Calculated properties

At the HSE06@PBE level, ordered Hf0.5Zr0.5Cl4 (P2) ((001)-plane biaxial strain: +1.5%) shows a calculated electronic band gap of 5.24 eV.

According to PBE+D3, ordered In0.5Al0.5N (P3m1) (uniaxial [0001] strain of +3%, laterally clamped) has a calculated electronic band gap of 0.63 eV. In experiments on In0.5Al0.5N (alloy, wurtzite, P63mc), the optical gap is 2.56 eV (film, sputtered on sapphire, degenerate n-type 10^20-10^21 cm-3, Burstein-Moss shifted).

According to HSE06@PBE, Al2B4N5P (Amm2) has a calculated electronic band gap of 1.73 eV.

At the GGA-PBEsol level, MgSiN2 (P3m1) (on the lattice of MgGeN2) shows a calculated electronic band gap of 1.02 eV. Measurements on unstrained MgSiN2 (wurtzite-type superstructure, orthorhombic, Pna21) find a band gap of 5.6 eV (powder, X-ray absorption and emission spectroscopy).